Calculated properties

Crystal & Symmetry & Case & Method & Remark & Result & experimental value \\
\hline
MoCrSb$_4$ & P2, monoclinic & (010) in-plane biaxial strain of -2% & DFT-PBE & - & mean density of states in a window of roughly ±0.4 eV centred on E$_F$ 0.624 states/eV per atom; largest single-site spin moment (m$_{max}$) 2.631 Bohr magnetons; E(ε) − E(0) 10.96 meV/atom; average in-plane stress (tensile positive) -3.889 GPa & - \\
HfZrGe$_2$O$_8$ & I$\bar{4}$, tetragonal & - & DFT-PBE & - & effective mass of electrons 0.81 m_e & - \\
cubic perovskite PbHfO$_3$ & - & under 4 GPa & HSE06@PBE & - & computed lowest direct bandgap 3.518 eV & PbHfO3 (perovskite, Pbam) at ambient pressure: band gap = 3.4 eV (optical measurement) \\
Ge4SSe3 & P4/mmm & - & PET-OMAD-S (machine-learned potential) & - & volume 20.9 A^3/atom & - \\
NaFeO$_2$ & R$\bar{3}$m, rhombohedral & uniaxial [0001] strain of +1.6%, laterally clamped & CHGNet 0.3.0 (machine-learned potential) & - & E(ε) − E(0) 0.989 meV/atom; σ (uniaxial, tension positive) 1.788 GPa & - \\
RuSi$_2$ & Fm$\bar{3}$m, cubic & - & DFT-PBE & - & mean density of states in a window of roughly ±0.2 eV centred on E$_F$ 0.780 states/eV per atom & - \\
PbSiGe$_2$ & P3m1, trigonal & -2.4% strain applied along the [1$\bar{1}$00] axis & DFT-PBEsol & doubtful: the k-mesh, or the interpolation on it, may be too coarse & mean density of states in a window of roughly ±0.2 eV centred on E$_F$ 0.146 states/eV per atom & - \\
berlinite (AlPO$_4$) & P3$_1$21, trigonal & +3% strain applied along the [11$\bar{2}$0] axis & DFT (LDA) & - & volume 12.4 A^3/atom & unstrained AlPO4 (P3121): volume = 12.89 Å³/atom (diffraction) \\
SnPbZrNbO$_6$ & Imm2, orthorhombic & - & DFT-r2SCAN & - & longest Sn bond length in the first coordination shell 2.380 angstrom & - \\
ScGe$_2$SbTe$_5$ & P3m1, trigonal & (0001) in-plane biaxial strain of +3% & rev-vdW-DF2 & - & volume 30.2 A^3/atom & - \\
Pb2SeSO6 & Pm & - & HSE06@PBE & - & computed energy band gap 4.10 eV & - \\
Si & P63/mmc & - & DFT-PBEsol & doubtful & ⟨v$_F$⟩ 14.11 10⁵ m/s & - \\
Re2S3Se & - & sheet & DFT (LDA) & doubtful & electron work function 4.52 eV & - \\
CdZnS2 & P-4m2 & +2% uniaxial strain along [110] & DFT (LDA) & - & hole effective mass (harmonic mean over directions) 0.299 m_e; E(ε) − E(0) 1.048 meV/atom; σ (uniaxial, tension positive) 0.875 GPa & - \\
Ti$_2$MoNbRu$_4$ & Pmmm, orthorhombic & - & PET-MAD-S 1.6 (machine-learned potential) & - & bulk modulus B 182 GPa & - \\
ZrH$_4$ & Cmcm, orthorhombic & - & RPBE & doubtful: it includes the strain energy of another functional's geometry & heat of formation -0.07 eV/atom & - \\